{"compound": "Li₄Al₃Sb₂Te₂I₃", "space_group": "I-4m2, tetragonal", "method": "r2SCAN+rVV10", "shear elastic modulus [GPa]": 12, "E [GPa]": 33}
{"compound": "AlB2-type TiB₂", "method": "DFT-r2SCAN", "shear elastic modulus [GPa]": 268, "E [GPa]": 599, "experimental value": "shear modulus 264.3 GPa, Young's modulus 510 GPa (fibre)"}
{"compound": "Ba₂ZnPoO₆", "space_group": "Fm-3m, cubic", "method": "DFT-r2SCAN", "shear elastic modulus [GPa]": 58, "E [GPa]": 151}
{"compound": "Zn₂GeTe₄", "space_group": "P-3m1, trigonal", "method": "r2SCAN+rVV10", "shear elastic modulus [GPa]": 5, "E [GPa]": 14}
{"compound": "Cd4ZnTe5", "space_group": "I-4", "method": "r2SCAN+rVV10", "shear elastic modulus [GPa]": 15, "E [GPa]": 41}
{"compound": "Na2Co5O10", "space_group": "P-1", "method": "r2SCAN+U+rVV10", "shear elastic modulus [GPa]": 46, "E [GPa]": 118}
{"compound": "HfPt₅In₂", "space_group": "I4/mmm, tetragonal", "method": "DFT-r2SCAN", "shear elastic modulus [GPa]": 71, "E [GPa]": 190}
{"compound": "ilmenite-type NiMnO3", "space_group": "R-3", "method": "r2SCAN+U", "shear elastic modulus [GPa]": 109, "E [GPa]": 277}